DFT results

Compound & Symmetry & System & Theory & Result & experiment \\
\hline
Mg2O & P-3m1 & - & r²SCAN & ΔHf -1.9 eV atom⁻¹ & - \\
zinc blende boron nitride & - & - & r²SCAN & atomic volume 6 Å³/atom & volume = 5.91 Å³/atom (diffraction) \\
Mn3Co & Pm-3m & no spin & r²SCAN & crystallographic density Dx 9.05 g/cc; cohesive energy (E_coh) 3.14 eV atom⁻¹; N(EF) 1.251 per eV per atom & - \\
Rh₅Co₃ & P6̄m2, No. 187 & spin polarisation off & r²SCAN & atomic volume 12 Å³/atom & - \\
Fe3Ge & Pm-3m & - & GGA-PBEsol & atomic volume 12 Å³/atom & Fe3Ge (P63/mmc): volume = 12.21 Å³/atom (diffraction) \\
Zn2RhO4 & Imma & (110) surface & r²SCAN & surface formation energy 1.3 J/m2 & - \\
YBi2SbTe6 & C2/m & - & r2SCAN+rVV10 & calculated band gap Eg 1.0 eV & - \\
Mn₂Li₂GeO₅ & Pnma, No. 62 & (100) facet & r²SCAN & ionization potential 4.2 eV & - \\